| Crystal | Symmetry | Case | experiment | Theory | Remark | Result |
|---|---|---|---|---|---|---|
| CoFeNi2 | No. 25 | - | - | PBEsol | - | density of states within about 0.2 eV of the Fermi energy 0.721 states/eV per atom; spin polarization near the Fermi level -57.79 %; max. atomic spin moment m_s 2.776 μB |
| Ca2AlTaO6 | P4/mmm | - | - | PBEsol | - | harmonic mean of the directional hole effective masses 1.203 m0 |
| ordered Hf0.5Zr0.5O2 | No. 65 | - | - | PBE | - | total-energy difference E − E_Pc 36.17 meV atom⁻¹ |
| Ge5Sn | No. 10 | - | - | PBEsol | - | volume 24.8 Å3/atom |
| AgCuMn2Sb2 | No. 115 | (001) biaxial strain, ε_∥ = +1.5%, ε_⊥ = 0 | - | PBEsol | - | theoretical bandgap 0.00 eV |
| ordered Sc0.5Ga0.5N | No. 8 | under biaxial strain of -2.25% in the (001) plane | - | LDA | - | harmonic mean of the directional hole effective masses 0.530 m0; strain energy per atom 11.17 meV atom⁻¹; average in-plane stress (tensile positive) -6.754 GPa |
| NbSi3C2Ge2 | P3m1 | - | - | PW91 | - | density of states within about 0.4 eV of the Fermi energy 0.383 states/eV per atom |
| HfN7Ti4V2 | No. 160 | - | - | SevenNet-l3i5 (machine-learned potential) | - | C44 128.6 GPa |
| ordered Zr0.5Ti0.5TaIr2Si2 | No. 6 | under biaxial strain of -3% in the (001) plane | - | PET-OMAD-S (machine-learned potential) | - | volume 14.2 Å3/atom |
| In3N6Sc2Y | No. 156 | - | - | PET-MAD-S 1.6 (machine-learned potential) | - | C44 92.13 GPa; ν_VRH 0.247; aggregate compressional wave velocity V_P 6.962 km s⁻¹; S-wave velocity of the polycrystalline material 4.035 km s⁻¹; θ_D^el 575.4 K |
| C2PrRh3 | No. 191 | - | - | PBE | doubtful | density of states within about 0.2 eV of the Fermi energy 1.319 states/eV per atom |
| ordered Hg0.5Zn0.5Cl2 | - | 2D form | - | revPBE | - | E_vac − E_CBM 4.93 eV |
| Ge3O9Sb2 | - | 2D form, in-plane uniaxial ε = +1.5%, ⊥ shortest lattice translation | - | r2SCAN | - | lattice parameter a 7.334 Å; unit cell dimension b 7.269 Å; mean nearest-neighbour distance 1.775 Å; out-of-plane distance between the outermost atoms 4.793 Å; d_min(O–first shell) 1.744 Å; distance from O to its farthest first-shell neighbor 1.947 Å |
| Cd2HgS2Se | No. 156 | - | - | PBE | - | enthalpy of formation -0.47 eV atom⁻¹ |
| EuHfP2 | No. 166 | 1.5 GPa | - | LDA+U | - | average band velocity magnitude at E_F 4.937 10⁵ m/s; max. atomic spin moment m_s 6.637 μB |
| PtNiAl2 | P21 | -0.8% biaxial strain in the (010) plane | - | MACE-MPA-0 (machine-learned potential) | - | strain energy per atom 1.572 meV atom⁻¹; average in-plane stress (tensile positive) -2.340 GPa |
| ordered Al0.5Ga0.5B2N3 | No. 6 | - | - | HSE06@PBE | - | theoretical min. direct gap 4.275 eV |
| ordered Si2.5Ge0.5N4 | No. 9 | [100] axis strained uniaxially by -1.6% | - | GFN1-xTB (tight binding) | - | electron effective mass 1.02 m0 |
| O6PbRu2Sr | No. 225 | same cell size and shape as BaSrRu2O6 | - | PBEsol | - | density of states within about 0.2 eV of the Fermi energy 0.512 states/eV per atom; spin polarization near the Fermi level 13.89 %; max. atomic spin moment m_s 1.154 μB |
| SnCdTe2 | R-3m | - | - | optB86b-vdW | doubtful: it includes the strain energy of another functional's geometry | enthalpy of formation -0.29 eV atom⁻¹ |
| C3HfSi2 | No. 156 | - | - | PBEsol | - | enthalpy of formation -0.09 eV atom⁻¹ |
| GeO6Ti2Zn | No. 146 | under biaxial strain of -2% in the (0001) plane | - | PET-MAD-S 1.6 (machine-learned potential) | - | volume 10.9 Å3/atom |
| O2Ti-II | - | - | O2Ti (P42/mnm): volume = 10.41 Å³/atom (diffraction) | vdW-DF-cx | - | volume 10.2 Å3/atom |
| CdMg3O6Zn2 | No. 8 | under biaxial strain of +2% in the (001) plane | - | PBE | - | volume 13.2 Å3/atom |
| ordered InP0.5Sb0.5 | No. 115 | - | - | LDA | - | G_H 25.20 GPa; VRH-averaged elastic modulus E 65.81 GPa; C11 94.81 GPa; C12 30.59 GPa; C13 44.93 GPa; C33 77.83 GPa |
| tetragonal Mg2O4Ti | - | under biaxial strain of -4.5% in the (001) plane | - | PBE | doubtful | harmonic mean of the directional hole effective masses 1.792 m0 |
| ordered Hf0.5Zr0.5SiO4 | No. 35 | same cell size and shape as HfZrTi2O8 | - | PBE | - | mean nearest-neighbour distance 1.879 Å; mean Si-site bond distance (CN = 6) 1.926 Å |
| Ge5SiN8 | R-3m | -0.8% biaxial strain in the (0001) plane | - | PET-OMat-S (machine-learned potential) | - | strain energy per atom 2.342 meV atom⁻¹; average in-plane stress (tensile positive) -4.738 GPa |
| In2AlP2As | P-3m1 | - | - | PW91 | - | density of states within about 0.2 eV of the Fermi energy 0.423 states/eV per atom |
| CoFe6Pt | No. 123 | under biaxial strain of +0.8% in the (100) plane | - | PW91 | - | magnetic moment per atom 2.26 Bohr magnetons per atom |
| GeSi3 | R3m | -2% biaxial strain in the (0001) plane | - | Tersoff (force field) | - | volume 20.0 Å3/atom |
| Cd3InAlO6 | R3m | - | - | r2SCAN | - | theoretical bandgap 0.49 eV |